{"compound": "cubic BZO", "space_group": "Pm-3m", "system": "[110]–[001] shear strain: +1.5%", "method": "r2SCAN+D3(BJ)-ATM", "calculated band gap [eV]": 3.68, "observed": "unstrained BaZrO3 (Pm-3m): band gap 4.93 eV (powder, diffuse reflectance)"}
{"compound": "rhombohedral ILaNa2O6", "space_group": "R-3", "system": "+2% (11-20) biaxial strain", "method": "DD-PBE0", "calculated band gap [eV]": 5.56}
{"compound": "trigonal CMo2NTa2", "space_group": "P-3m1", "method": "LDA", "calculated band gap [eV]": 0.00}
{"compound": "Mg2WPt3", "space_group": "P4/mmm", "method": "WC", "calculated band gap [eV]": 0.00}
{"compound": "monoclinic CuO8ScW2", "space_group": "C2/c", "method": "r2SCAN+D3(BJ)", "calculated band gap [eV]": 0.94}
{"compound": "wolframite-type ScNbO4", "space_group": "P2/c", "system": "on the lattice of InNbO4", "method": "mBJ", "calculated band gap [eV]": 4.09, "observed": "unstrained ScNbO4 (monoclinic wolframite-type, P2/c): band gap 4.8 eV (powder, UV-vis diffuse reflectance)"}
{"compound": "rhombohedral O6Pb3Sn", "space_group": "R-3", "method": "M11", "calculated band gap [eV]": 6.53}
{"compound": "trigonal Hf6N2O", "space_group": "P-31m", "system": "at a pressure of 2.5 GPa", "method": "TM", "calculated band gap [eV]": 0.00}
{"compound": "SnPbGeCSi8", "space_group": "P1", "method": "HISS", "remark": "doubtful", "calculated band gap [eV]": 0.49}
{"compound": "InSbSe3", "space_group": "Cm", "method": "LDA", "calculated band gap [eV]": 0.37, "observed": "InSbSe3 (α, orthorhombic): band gap 1.1 eV"}
{"compound": "CaCdC2N4", "space_group": "R-3m", "system": "2 + 2 superlattice", "method": "r2SCAN", "calculated band gap [eV]": 3.05}
{"compound": "L12-ordered AgCu3", "method": "HSEsol", "calculated band gap [eV]": 0.00}